Simulation summary

Within rev-vdW-DF2, TaSn4S10 [P-3m1, No. 164] is found to have a mean atomic volume of 22.2 Å³/atom. When unstrained InSb (F-43m) is measured, the volume is 33.98 Å³/atom (diffraction). InSb-I (+1.6% biaxial strain in the (110) plane) was studied in SG4, where its mean atomic volume equals 35.3 Å³/atom.